KO3Cl phase II by DFT (PBEsol) => elastic constant C44 12.93 GPa, highest zone-centre vibration of the computed cell 921.9 cm⁻¹, Poisson's ratio (Hill average) 0.236, longitudinal speed of sound in a polycrystal 3.526 km/s, transverse speed of sound in a polycrystal 2.073 km/s, elastic Debye temperature 270.3 K
LiHgP [F-43m] by PET-OMAD-S (machine-learned potential) => bulk modulus 60 GPa
Al2LaAs2 [P-3m1] by PET-OMat-S (machine-learned potential) => energy of formation -0.6 eV per atom
cubic zinc sulphide, -1% biaxial strain parallel to (001) by DFT (PBEsol) (remark: doubtful) => strain normal to the (001) plane 1.217 %
IrLaSi3 [I4mm] by DFT (PBEsol) => volume 18 Å³ per atom [measured: volume 17.99 Å³/atom (diffraction)]
Al2GaP2As [P3m1], +3% biaxial strain parallel to (0001) by PET-MAD-S 1.6 (machine-learned potential) => energy relative to the unstrained cell 19.30 meV/atom, mean in-plane stress, positive in tension 4.655 GPa
GaAl3N4 [P-4m2] by B3LYP => computed band gap 5.2 eV [measured: GaAl3N4 (alloy, P63mc): band gap 5.2 eV (film, doped, 295 K, photoluminescence)]
ScInN2 [R-3m] by DFT (PBEsol) => elastic constant C13 102.0 GPa, elastic constant C33 359.8 GPa, elastic constant C44 85.16 GPa, Poisson's ratio (Hill average) 0.264, longitudinal speed of sound in a polycrystal 7.214 km/s, transverse speed of sound in a polycrystal 4.085 km/s